Computed values

With vdW-DF-C09, we obtain for willemite-II Si3N4 (I-43d) (+2% biaxial strain in the (001) plane) an atomic volume of 10 Å³ per atom. In experiments on unstrained Si3N4 (P63/m), the volume is 10.40 Å³/atom (295 K, diffraction).
Calculations on MnFe2Si (Fm-3m) with LDA yield an atomic volume of 10 Å³ per atom. As measured, it has a volume of 10.92 Å³/atom (diffraction).
Calculations on NaCl-type silver monochloride with PBE+rVV10L yield an atomic volume of 21 Å³ per atom. Experimentally, it has a volume of 21.33 Å³/atom (diffraction).
With PBE, we obtain for W2B (tungsten hemiboride) (I4/mcm) (-2% biaxial strain parallel to (001)) an atomic volume of 12 Å³ per atom. As measured, unstrained W2B (I4/mcm) has a volume of 12.26 Å³/atom (diffraction).
With PBE, we obtain for ordered InP0.5As0.5 (P-4m2) an atomic volume of 28 Å³ per atom.
With PET-OMAD-S (machine-learned potential), we obtain for YGaLuN3 (Imm2) an atomic volume of 12 Å³ per atom.
With MACE-MPA-0 (machine-learned potential), we obtain for Ta2LiKO6 (Pmm2) (-0.8% uniaxial deformation along [010]) an atomic volume of 13 Å³ per atom.
Calculations on ordered Ta0.2Nb0.8P (P-6m2) (+1% biaxial strain parallel to (0001)) with PBE yield an atomic volume of 16 Å³ per atom.